Simulation summary

TiNi2Si2 [I4/mmm, tetragonal] | r²SCAN | maximum local magnetic moment: 0.12 μ_B | saturation magnetisation μ_0M_s: 0.07 T | absolute value of the spin polarization at EF: 15 % | energetic preference for ferromagnetism over the lowest-lying alternative ordering: 0.8 meV per magnetic atom
Li2O3(O2) [Pmn21, orthorhombic] | r²SCAN (remark: the magnetic order is undecided) | maximum local magnetic moment: 0.46 μ_B | saturation magnetisation μ_0M_s: 0.00 T | absolute value of the spin polarization at EF: 0.0 % | energetic preference for ferromagnetism over the lowest-lying alternative ordering: 0.0 meV per magnetic atom
epsilon-FeO(OH) | HSE06 | maximum local magnetic moment: 3.95 μ_B | saturation magnetisation μ_0M_s: 0.00 T | energetic preference for ferromagnetism over the lowest-lying alternative ordering: -185 meV per magnetic atom [measured: FeO(OH) (α (goethite), Pnma): ordered moment = 4 μB (for Fe); FeO(OH) (α, goethite, Pnma): saturation magnetisation = 0.0025 T (298 K, approximate, weak ferromagnetism of antiferromagnet)]
Li8GdCu [P4/mmm] | r²SCAN | maximum local magnetic moment: 7.29 μ_B | saturation magnetisation μ_0M_s: 0.00 T | absolute value of the spin polarization at EF: 0.0 % | energetic preference for ferromagnetism over the lowest-lying alternative ordering: -32 meV per magnetic atom
Mg3Ni2Ga2O8 [C2/m, monoclinic] | r2SCAN+U | maximum local magnetic moment: 1.65 μ_B | saturation magnetisation μ_0M_s: 0.00 T | energetic preference for ferromagnetism over the lowest-lying alternative ordering: -125.5 meV per magnetic atom
CeIrSi [Pnma, orthorhombic] | r²SCAN | maximum local magnetic moment: 0.57 μ_B | saturation magnetisation μ_0M_s: 0.16 T | absolute value of the spin polarization at EF: 41 % | energetic preference for ferromagnetism over the lowest-lying alternative ordering: 7 meV per magnetic atom
Co5Ru3P4 [Pm, monoclinic] | r2SCAN+rVV10 | maximum local magnetic moment: 1.49 μ_B | saturation magnetisation μ_0M_s: 0.50 T | absolute value of the spin polarization at EF: 40 % | energetic preference for ferromagnetism over the lowest-lying alternative ordering: 17 meV per magnetic atom
CsCuCl3 [P63] | r2SCAN+rVV10 | maximum local magnetic moment: 0.54 μ_B | saturation magnetisation μ_0M_s: 0.00 T | energetic preference for ferromagnetism over the lowest-lying alternative ordering: -13 meV per magnetic atom [measured: CsCuCl3 (phase not stated): ordered moment = 0.58 μB (for Cu, 4.2 K, neutron diffraction)]
LiMgPdSn-type TiVCrAl | r2SCAN+rVV10 | maximum local magnetic moment: 3.14 μ_B | saturation magnetisation μ_0M_s: 0.00 T | energetic preference for ferromagnetism over the lowest-lying alternative ordering: -587 meV per magnetic atom
LiMnO2 [Pmmn, orthorhombic] | r2SCAN+rVV10 | maximum local magnetic moment: 3.15 μ_B | saturation magnetisation μ_0M_s: 0.00 T | energetic preference for ferromagnetism over the lowest-lying alternative ordering: -138 meV per magnetic atom [measured: ordered moment = 3.69 μB (for Mn, at 11 K, by neutron diffraction, on a powder)]
ScMnBe [P4122] | r²SCAN | maximum local magnetic moment: 3.36 μ_B | saturation magnetisation μ_0M_s: 0.00 T | absolute value of the spin polarization at EF: 0.0 % | energetic preference for ferromagnetism over the lowest-lying alternative ordering: -205.5 meV per magnetic atom
CsTlMnCl6 [F-43m, cubic] | PBE+U | maximum local magnetic moment: 4.46 μ_B | saturation magnetisation μ_0M_s: 0.00 T | absolute value of the spin polarization at EF: 0.0 % | energetic preference for ferromagnetism over the lowest-lying alternative ordering: -32 meV per magnetic atom
LiV2F6 [P42/mnm] | r²SCAN | maximum local magnetic moment: 1.91 μ_B | saturation magnetisation μ_0M_s: 0.58 T | absolute value of the spin polarization at EF: 100 % | energetic preference for ferromagnetism over the lowest-lying alternative ordering: 14.2 meV per magnetic atom
cubic BaVO3 | r2SCAN+U | maximum local magnetic moment: 0.94 μ_B | saturation magnetisation μ_0M_s: 0.19 T | absolute value of the spin polarization at EF: 100 % | energetic preference for ferromagnetism over the lowest-lying alternative ordering: 16 meV per magnetic atom
YFe2Ge2 [I4/mmm, tetragonal] | r²SCAN | maximum local magnetic moment: 2.77 μ_B | saturation magnetisation μ_0M_s: 0.74 T | absolute value of the spin polarization at EF: 4 % | energetic preference for ferromagnetism over the lowest-lying alternative ordering: 33 meV per magnetic atom
VFe4B8 [Immm] | r²SCAN | maximum local magnetic moment: 2.47 μ_B | saturation magnetisation μ_0M_s: 0.00 T | absolute value of the spin polarization at EF: 0.0 % | energetic preference for ferromagnetism over the lowest-lying alternative ordering: -30 meV per magnetic atom
NiFe2F6 [P42/mnm, tetragonal] | r2SCAN+U | maximum local magnetic moment: 3.46 μ_B | saturation magnetisation μ_0M_s: 0.00 T | energetic preference for ferromagnetism over the lowest-lying alternative ordering: -19 meV per magnetic atom
MnFeRhCl6 [Pnn2, orthorhombic] | r2SCAN+rVV10 | maximum local magnetic moment: 4.36 μ_B | saturation magnetisation μ_0M_s: 0.50 T | energetic preference for ferromagnetism over the lowest-lying alternative ordering: 16.9 meV per magnetic atom
FeI3 [R-3, rhombohedral] | r2SCAN+U+rVV10 | maximum local magnetic moment: 3.88 μ_B | saturation magnetisation μ_0M_s: 0.00 T | energetic preference for ferromagnetism over the lowest-lying alternative ordering: -10 meV per magnetic atom
Mn4O5 [P21/m, monoclinic] | r2SCAN+U | maximum local magnetic moment: 4.02 μ_B | saturation magnetisation μ_0M_s: 0.91 T | absolute value of the spin polarization at EF: 100 % | energetic preference for ferromagnetism over the lowest-lying alternative ordering: -32 meV per magnetic atom
LaYNiO4 [Cmc21, orthorhombic] | r²SCAN | maximum local magnetic moment: 1.52 μ_B | saturation magnetisation μ_0M_s: 0.00 T | energetic preference for ferromagnetism over the lowest-lying alternative ordering: -163 meV per magnetic atom
YCoGe [Pnma, orthorhombic] | r²SCAN | maximum local magnetic moment: 1.35 μ_B | saturation magnetisation μ_0M_s: 0.00 T | absolute value of the spin polarization at EF: 0.0 % | energetic preference for ferromagnetism over the lowest-lying alternative ordering: -66 meV per magnetic atom
VO(OH) [Pna21, orthorhombic] | r2SCAN+rVV10 | maximum local magnetic moment: 1.52 μ_B | saturation magnetisation μ_0M_s: 0.72 T | absolute value of the spin polarization at EF: 100 % | energetic preference for ferromagnetism over the lowest-lying alternative ordering: 23 meV per magnetic atom
Lu4Ge2O [I4/mmm, tetragonal] | r²SCAN (remark: the magnetic order is undecided) | maximum local magnetic moment: 0.15 μ_B | saturation magnetisation μ_0M_s: 0.11 T | absolute value of the spin polarization at EF: 8 % | energetic preference for ferromagnetism over the lowest-lying alternative ordering: 27.8 meV per magnetic atom
Na3NiO4 [P2/c, monoclinic] | r2SCAN+U (remark: the magnetic order is undecided) | maximum local magnetic moment: 0.44 μ_B | saturation magnetisation μ_0M_s: 0.13 T | energetic preference for ferromagnetism over the lowest-lying alternative ordering: 0.0 meV per magnetic atom
YbScAs2 [R-3m, rhombohedral] | r²SCAN | maximum local magnetic moment: 0.54 μ_B | saturation magnetisation μ_0M_s: 0.00 T | absolute value of the spin polarization at EF: 0.0 % | energetic preference for ferromagnetism over the lowest-lying alternative ordering: -4 meV per magnetic atom
Fe5Al3O12 [Pc] | r²SCAN | maximum local magnetic moment: 3.78 μ_B | saturation magnetisation μ_0M_s: 0.00 T | energetic preference for ferromagnetism over the lowest-lying alternative ordering: -145 meV per magnetic atom
KMn2FeS4 [P2/c, monoclinic] | r²SCAN | maximum local magnetic moment: 3.96 μ_B | saturation magnetisation μ_0M_s: 0.00 T | energetic preference for ferromagnetism over the lowest-lying alternative ordering: -377 meV per magnetic atom
CsKFe4O7 [F-43m] | r²SCAN | maximum local magnetic moment: 3.49 μ_B | saturation magnetisation μ_0M_s: 0.00 T | energetic preference for ferromagnetism over the lowest-lying alternative ordering: -310 meV per magnetic atom
FeRhAs [Pnma, orthorhombic] | r²SCAN | maximum local magnetic moment: 2.82 μ_B | absolute value of the spin polarization at EF: 0.0 %
cubic Laves phase ScFe2 | PBE | maximum local magnetic moment: 1.73 μ_B | saturation magnetisation μ_0M_s: 0.75 T | absolute value of the spin polarization at EF: 31 % | energetic preference for ferromagnetism over the lowest-lying alternative ordering: 103 meV per magnetic atom [measured: ScFe2 (P63/mmc): net moment = 0.773 μB/atom (at 4 K, from magnetisation isotherms, on a powder)]
ZnNi3Al2O8 [Cm, monoclinic] | r2SCAN+U | maximum local magnetic moment: 1.35 μ_B | saturation magnetisation μ_0M_s: 0.35 T | absolute value of the spin polarization at EF: 100 % | energetic preference for ferromagnetism over the lowest-lying alternative ordering: 4.9 meV per magnetic atom